Calculated properties

HfZrMoPd in P4mm | PBEsol | computed VBM–CBM gap: 0.00 eV
Zn4S2SeTe in Pm, +0.8% uniaxial strain along [100] | DD-RSH-CAM | computed VBM–CBM gap: 2.36 eV
BaNb2O6 in C2/m, -0.8% uniaxial strain along [001] | HSE06 | computed VBM–CBM gap: 5.06 eV [measured: unstrained BaNb2O6 (C2221): band gap 3.77 eV (powder, diffuse reflectance)]
MgPd5As in P4/mmm | HSE06 | computed VBM–CBM gap: 0.00 eV